DFT results

We ran r2SCAN+rVV10 on trigonal Hg₃MnS₂F₆ (P3̄m1, No. 164) (remark: the magnetic order is undecided) and found that its magnetic moment is 0.00 μB/atom.
When tetragonal AgInTe₂ (I4̄2d, No. 122) is calculated with DFT-HSE06, the magnetic moment is 0.00 μB/atom.
We ran r2SCAN+rVV10 on tetragonal Rb₂VRu₃As₄ (P4₂/mcm, No. 132) (remark: the magnetic order is undecided) and found that its magnetic moment is 0.00 μB/atom.
When YIrB (P63/mmc) is calculated with DFT-r2SCAN, the magnetic moment is 0.00 μB/atom.
We ran DFT-r2SCAN on tetragonal PrRu₂P₂ (I4/mmm, No. 139) (remark: 4f moments left out) and found that its magnetic moment is 0.00 μB/atom.
When Nd3C18Se2F5 (P1) is calculated with r2SCAN+rVV10 (remark: 4f moments left out), the magnetic moment is 0.00 μB/atom.
When monoclinic CoF₂ (C2/m, No. 12) is calculated with r2SCAN+U (remark: the magnetic order is undecided), the magnetic moment is 0.60 μB/atom.
We ran DFT-r2SCAN on trigonal Hg₂Ti₄N₃ (P3̄m1, No. 164) and found that its magnetic moment is 0.00 μB/atom.
We ran DFT-r2SCAN on VRh4Pt4 (I4/mmm) and found that its magnetic moment is 0.00 μB/atom.
We ran r2SCAN+rVV10 on trigonal Pa₂ZrO₆S (P3̄m1, No. 164) and found that its magnetic moment is 0.00 μB/atom.
When cubic Cu₄SiS₄ (P4̄3m, No. 215) is calculated with r2SCAN+rVV10, the magnetic moment is 0.00 μB/atom.
When tetragonal AcNi₂As₂ (I4/mmm, No. 139) is calculated with DFT-r2SCAN, the magnetic moment is 0.00 μB/atom.
When Sr3YbNiO6 (C2/c) is calculated with r2SCAN+U (remark: the magnetic order is undecided), the magnetic moment is 0.00 μB/atom.
When MnCoNiAl (alloy, Pm-3m) is measured, the saturation moment per atom is 1.225 μB (magnetometry). When quaternary Heusler MnCoNiAl is calculated with DFT-HSE06, the magnetic moment is 1.26 μB/atom.
We ran r2SCANh on monoclinic CsLu₃O₅ (C2/m, No. 12) and found that its magnetic moment is 0.00 μB/atom.
When Li2B2O3F2 (I-4) is calculated with DFT-r2SCAN, the magnetic moment is 0.00 μB/atom.
We ran DFT-r2SCAN on orthorhombic ThPtGe (Amm2, No. 38) and found that its magnetic moment is 0.00 μB/atom.
We ran DFT-r2SCAN on cubic Ti₄H₇ (P4̄3m, No. 215) and found that its magnetic moment is 0.00 μB/atom.
We ran r2SCAN+U on AgVF6 (R-3) and found that its magnetic moment is 0.00 μB/atom.
We ran DFT-r2SCAN on NaRh6Si4 (P-6m2) and found that its magnetic moment is 0.00 μB/atom.
We ran DFT-PBE on tetragonal CsCuMgTe₂ (I4̄m2, No. 119) and found that its magnetic moment is 0.00 μB/atom.
When YbC6 (P63/mmc) is calculated with DFT-r2SCAN, the magnetic moment is 0.00 μB/atom.
We ran DFT-PBE on monoclinic Sr₃TaCuAs₄ (C2, No. 5) and found that its magnetic moment is 0.00 μB/atom.
When monoclinic SbB₃O₆ (C2, No. 5) is calculated with DFT-PBE, the magnetic moment is 0.00 μB/atom.